Calculated properties

Task: estimate the GW (G0W0 from HSE06) result for CuInSeS (I2_12_12_1).
Answer: theoretical least direct gap 1.25 eV, theoretical band gap with spin-orbit coupling 1.24 eV and theoretical least direct gap with spin-orbit coupling 1.24 eV
Experiment gives CuInSeS (I-42d) a band gap of 1.25 eV (powder, diffuse reflectance).

Task: estimate the GW (G0W0 from r²SCAN) result for sulvanite-type copper vanadium selenide.
Answer: theoretical least direct gap 1.87 eV, theoretical band gap with spin-orbit coupling 1.62 eV and theoretical least direct gap with spin-orbit coupling 1.87 eV

Task: estimate the r²SCAN+U result for TbVO3 (P21/c) (remark: 4f levels left out).
Answer: theoretical least direct gap 1.37 eV

Q: What does G0W0 from r²SCAN, plus r²SCAN's shift by spin-orbit coupling give for cubic cerium(IV) oxide (r2SCAN-optimized structure)?
A: The theoretical least direct gap is 3.29 eV.
Experiment gives it a smallest direct gap of 3.27 eV (cubic fluorite, powder, UV-vis absorption).

Task: estimate the DFT-HSE06 result for Ba2BiF8 (Imm2).
Answer: theoretical least direct gap 1.57 eV

Q: What does GW (G0W0 from HSE06) give for Cu2HgGeTe2Se2 (C2)?
A: The theoretical least direct gap is 0.54 eV.

Task: estimate the GW (G0W0 from r²SCAN) result for BaAg2GeS4 (I-42m).
Answer: theoretical least direct gap 2.65 eV, theoretical band gap with spin-orbit coupling 1.98 eV and theoretical least direct gap with spin-orbit coupling 2.65 eV
Experiment gives it a band gap of 2.12 eV (tetragonal).

Q: What does GW (G0W0 from HSE06) give for Ag4TeO5 (I4/m)?
A: The theoretical least direct gap is 1.48 eV, the quasiparticle weight at valence top is 0.74 and the quasiparticle weight at conduction bottom is 0.78.

Task: estimate the G0W0 from r²SCAN, plus r²SCAN's shift by spin-orbit coupling result for BiCu3S3 (P212121) (on the r2SCAN structure).
Answer: theoretical least direct gap 1.32 eV
In experiments on BiCu3S3 (P212121), the smallest direct gap is 1.18 eV (film, 80 K, optical absorption onset).

Task: estimate the G0W0 from r²SCAN, plus r²SCAN's shift by spin-orbit coupling result for sulvanite (Cu3VS4) (r2SCAN-optimized structure).
Answer: theoretical least direct gap 2.25 eV

Task: estimate the G0W0 from r²SCAN result for Bi6Cu3S10I (Pnma) (r2SCAN-optimized structure).
Answer: theoretical least direct gap 1.28 eV

Task: estimate the GW (G0W0 from r²SCAN) result for La3GaO6 (Cmc2_1).
Answer: theoretical least direct gap 6.05 eV, theoretical band gap with spin-orbit coupling 5.89 eV and theoretical least direct gap with spin-orbit coupling 6.03 eV